Calculated properties

compound & space group & theory & remark & atomic volume [Å³ per atom] & measured \\
\hline
orthorhombic PdPtCuAl & Fmmm & PET-OMAD-S (machine-learned potential) & - & 13.5 & - \\
angelellite (Fe$_4$As$_2$O$_{11}$) & - & SevenNet-l3i5 (machine-learned potential) & not the ground state & 11.8 & volume = 11.08 Å³/atom (diffraction) \\
Ba2CaTi3F18 & Immm & r²SCAN & - & 20.5 & - \\
orthorhombic Ca$_3$CrN$_3$ & Cmcm & GGA-PBEsol & - & 15.0 & volume = 15.72 Å³/atom (diffraction) \\
Hf3Cd2HgGa6 & C2/m & GGA-PBEsol & - & 17.7 & - \\
orthorhombic ordered Cd$_{0.5}$Zn$_{0.5}$Se & Pmn2$_1$ & r²SCAN & - & 25.6 & - \\
Sc2Ti2MoAl3 & F222 & GGA-PBEsol & - & 17.0 & - \\
orthorhombic ordered Hf$_{0.5}$Ti$_{0.5}$Ag & Cmm2 & GGA-PBEsol & - & 17.6 & - \\
triclinic FeCo$_3$Ni$_2$ & P$\bar{1}$ & MACE-MPA-0 (machine-learned potential) & - & 11.1 & - \\
trigonal ordered Cd$_{0.5}$Hg$_{0.5}$S$_{0.5}$Se$_{0.5}$ & P3m1 & r²SCAN & - & 27.4 & - \\
orthorhombic LaIrZn & Imma & BEEF-vdW & - & 19.9 & - \\
monoclinic Co$_3$GaAl$_2$Zn & C2/m & GGA-PBEsol & - & 12.6 & - \\